1. Zn3Se2Te [P3m1, No. 156]: HSE06 calculated direct gap E_g,dir 1.452 eV, directionally averaged hole effective mass (harmonic mean) 0.317 m_e
2. La2AsTe [R-3m]: SG4 (remark: without LO-TO splitting) ω_max(Γ) 177 cm^-1
3. ordered Rb0.5Cs0.5ScSe2 [P-6m2, No. 187], on the lattice of RbCsSc2S4: r2SCAN low-frequency dielectric constant 11.7
4. tin(II) telluride [Pnma, No. 62], at 4 GPa: HSE06 calculated energy band gap 0.00 eV [lab value: SnTe (Fm-3m) at ambient pressure: band gap = 0.3 eV (0 K)]
5. ZnCu4S4Te [I-4, No. 82]: HSE06 calculated energy band gap 0.00 eV
6. Cs2SrPb2Se4 [C2/m, No. 12], -1% biaxial strain in the (001) plane: r2SCAN maximum first-shell bond length around cesium 4.550 Å, out-of-plane strain normal to (001) 0.723 %
7. MgTiNi4 [F-43m, No. 216]: rMS-RPBEl DOS within ~0.2 eV of E_F 0.716 states/eV per atom
8. L10 CoPt [P4/mmm], +2.4% uniaxial strain along [110], other dimensions held: BLYP net spin moment 1.16 μB per atom [lab value: unstrained CoPt (P4/mmm): net moment = 1.2 μB/atom]
9. MnOsAl [P4/nmm, No. 129], -1% uniaxial strain along [100]: PET-OMat-S (machine-learned potential) mean atomic volume 12.8 A^3/atom
10. NaLi2YAs2 [P-3m1, No. 164]: PBEsol single-crystal elastic constant C33 57.49 GPa, single-crystal elastic constant C44 48.72 GPa, Voigt-Reuss-Hill Poisson ratio ν_VRH 0.143, longitudinal wave speed c_L in a polycrystal 5.008 km/s, isotropic aggregate V_S 3.233 km/s, Θ_D (elastic) 398.8 K
11. Mg4Ga4P3N [I4mm, No. 107]: PET-OMAD-S (machine-learned potential) enthalpy of formation -0.32 eV per atom
12. Mg2Zn3Se4Te [R3m]: PET-MAD-S 1.6 (machine-learned potential) lowest optical phonon frequency at Γ (imaginary shown as negative) 31.68 cm^-1, direction-averaged lattice contribution to the thermal conductivity at 300 K 9.324 W/mK, phonon thermal conductivity perpendicular to the c-axis at 300 K 10.80 W/mK, lattice thermal conductivity κ_L along c at 300 K 6.377 W/mK, direction-averaged lattice contribution to the thermal conductivity at 300 K with every element isotopically pure 9.789 W/mK